Q: What does mBJ give for BaO6PbSn2 (P4/mmm)?
A: The calculated minimum vertical band gap is 3.607 eV.

Task: estimate the HSE06@PBE result for GeHf3O8 (C2).
Answer: calculated minimum vertical band gap 6.104 eV

Q: What does PBEsol give for chalcopyrite copper gallium telluride (I-42d) (lattice fixed to that of CuAlTe2)?
A: The calculated minimum vertical band gap is 0.325 eV.
In the lab, unstrained CuGaTe2 (I-42d) shows a band gap of 1.2 eV.

Task: estimate the PBE result for BaSrTi2O6 (BST50) (P4/mmm).
Answer: calculated minimum vertical band gap 1.834 eV
Experimentally, BaSrTi2O6 (alloy, Pm-3m) has a smallest direct gap of 3.96 eV (film, optical transmittance).

Task: estimate the GW (G₀W₀@PBE) result for Al4S2SeTe (P3m1) (lattice fixed to that of Ga4TeSeS2).
Answer: calculated minimum vertical band gap 2.339 eV

Task: estimate the HSE06 result for Al4N5Y (I4/mmm).
Answer: calculated minimum vertical band gap 1.815 eV

Q: What does r2SCAN+D4 give for As2S3 (arsenic(III) sulfide) (C2/m)?
A: The calculated minimum vertical band gap is 1.160 eV.
As measured, As2S3 (phase not stated) has a smallest direct gap of 2.8 eV (single crystal, absorption).

Task: estimate the HSE03 result for O6Pb2ScTa (Amm2).
Answer: calculated minimum vertical band gap 3.763 eV

Task: estimate the r2SCAN result for AgCoO2 (silver cobalt oxide) (R-3m) (lattice fixed to that of NaCoO2).
Answer: calculated minimum vertical band gap 1.204 eV

Task: estimate the HSE06 result for ordered Ga0.5Al0.5N (P3m1).
Answer: calculated minimum vertical band gap 3.720 eV

Q: What does HSE06@PBE give for Hf3N4 (hafnium(IV) nitride) (I-43d)?
A: The calculated minimum vertical band gap is 3.065 eV.
In experiments on Hf3N4 (cubic (c-Hf3N4), I-43d), the band gap is 1.8 eV.

Q: What does PBE0@PBE give for AgBMgO3 (P63/mmc)?
A: The calculated minimum vertical band gap is 3.889 eV.

Q: What does HSE06@PBE give for a sheet of SnSSe (+0.75% uniaxial strain in its plane, at right angles to a shortest lattice vector)?
A: The calculated minimum vertical band gap is 1.601 eV.

Q: What does PBEsol+D3(BJ) give for Al3As5GaIn (R3m)?
A: The calculated minimum vertical band gap is 0.340 eV.

Q: What does PBE+D3 give for CuPt-ordered GaP0.5As0.5 (R3m)?
A: The calculated minimum vertical band gap is 1.014 eV.
Experimentally, GaP0.5As0.5 (alloy, F-43m) has a smallest direct gap of 2.04 eV (polycrystal, 1e+17 carriers per cm³, 300 K, electroreflectance).

Q: What does PBE give for Ca2O3Zn (Immm) (+3.6% biaxial (001) strain at constant perpendicular cell length)?
A: The calculated minimum vertical band gap is 2.304 eV.

Task: estimate the HSE06@PBE result for Al3AsGa3P5 (P3m1) (under biaxial strain of +0.5% in the (0001) plane).
Answer: calculated minimum vertical band gap 2.138 eV

Task: estimate the PBEsol result for ordered In0.5Ga0.5Te (R3m) (remark: doubtful: the gap is so narrow that the bands may be crossed or inverted).
Answer: calculated minimum vertical band gap 0.112 eV

Q: What does HSE06 give for Cd5O6Zn (P-3m1) (at 5 GPa) (remark: doubtful: the step to a band edge, which was taken from another method's bands, may not hold here)?
A: The calculated minimum vertical band gap is 1.151 eV.

Q: What does HSE06@PBE give for AlBN2 (Pmma) (at 1.5 GPa)?
A: The calculated minimum vertical band gap is 4.093 eV.

Q: What does PBEsol give for Cs2LuAgI6 (Fm-3m) (+0.75% shear strain between [110] and [001])?
A: The calculated minimum vertical band gap is 2.133 eV.

Q: What does PBEsol give for PbS3Si (R3c) (+2% [0001] uniaxial strain)?
A: The calculated minimum vertical band gap is 1.451 eV.

Q: What does PBE0@PBE give for Mg2SnGeO6 (R3) (at 4 GPa)?
A: The calculated minimum vertical band gap is 5.960 eV.

Task: estimate the HSE06@PBE result for ordered Ge0.2Si0.8C (Cm) (+3% [010] uniaxial strain).
Answer: calculated minimum vertical band gap 2.866 eV

Q: What does PBEsol give for Cs2Ag4Cl4IBr (Pm) (-2.4% uniaxial strain along [001])?
A: The calculated minimum vertical band gap is 2.046 eV.

Task: estimate the PBE0@PBE result for Bi2Mg2Sr (P-3m1).
Answer: calculated minimum vertical band gap 1.624 eV

Task: estimate the HSE06@PBE result for K3NbO8 (I-42m).
Answer: calculated minimum vertical band gap 5.286 eV

Task: estimate the GW (G₀W₀@LDA) result for KNbO3 (P4mm) (-0.8% biaxial strain in the (001) plane).
Answer: calculated minimum vertical band gap 4.013 eV

Q: What does PBEsol give for ordered Sc0.6Al0.4N (C2/m) (under biaxial strain of +1.5% in the (100) plane)?
A: The calculated minimum vertical band gap is 1.401 eV.

Q: What does PBE0+D3(BJ)-ATM give for Mg4TiSiO8 (F-43m)?
A: The calculated minimum vertical band gap is 7.310 eV.

Q: What does PBE+D3(BJ) give for AlInPSb (R3m) (lattice fixed to that of InGaPSb) (remark: doubtful: the gap is so narrow that the bands may be crossed or inverted)?
A: The calculated minimum vertical band gap is 0.073 eV.

Task: estimate the HSEsol result for Br6NaPb2Rb (P4/mmm) (lattice fixed to that of RbNaPb2Cl6).
Answer: calculated minimum vertical band gap 0.885 eV